{"compound": "skutterudite CoAs₃", "method": "BLYP", "average volume per atom [A^3/atom]": 18.8, "lab value": "volume 17.26 Å³/atom (diffraction)"}
{"compound": "NaCl-type CsF", "method": "r2SCAN+D3", "average volume per atom [A^3/atom]": 26.7, "lab value": "volume 27.11 Å³/atom (diffraction)"}
{"compound": "A15-type V₃Ge", "method": "OFR2", "average volume per atom [A^3/atom]": 13.1, "lab value": "volume 13.65 Å³/atom (diffraction)"}
{"compound": "CaC2-type LuC₂", "method": "DFT-PBEsol", "average volume per atom [A^3/atom]": 12.4}
{"compound": "CoGa₃", "space_group": "P4₂/mnm", "method": "optB86b-vdW", "average volume per atom [A^3/atom]": 15.6, "lab value": "volume 15.64 Å³/atom (diffraction)"}
{"compound": "scheelite-type PbMoO₄", "method": "BLYP", "average volume per atom [A^3/atom]": 16.2, "lab value": "volume 14.90 Å³/atom (diffraction)"}
{"compound": "LuCoC₂", "space_group": "Amm2", "method": "DFT (LDA)", "average volume per atom [A^3/atom]": 10.7}
{"compound": "EuCdGeS₄", "space_group": "Ama2", "method": "LAK", "average volume per atom [A^3/atom]": 25.1}
{"compound": "Cs₂HgSn₃S₈", "space_group": "P2₁2₁2₁", "method": "DFT (LDA)", "average volume per atom [A^3/atom]": 27.8, "lab value": "volume 30.25 Å³/atom (293 K, diffraction)"}
{"compound": "Th₇Rh₃", "space_group": "P6₃mc", "method": "optB86b-vdW", "average volume per atom [A^3/atom]": 26.9, "lab value": "volume 27.40 Å³/atom (diffraction)"}
{"compound": "Ta₅Ge₃", "space_group": "I4/mcm", "method": "r2SCAN+rVV10", "average volume per atom [A^3/atom]": 16.4}
{"compound": "pyrophanite (MnTiO₃)", "method": "revPBE+D3", "remark": "D3 may have made this false", "average volume per atom [A^3/atom]": 10.9, "lab value": "volume 10.89 Å³/atom (diffraction)"}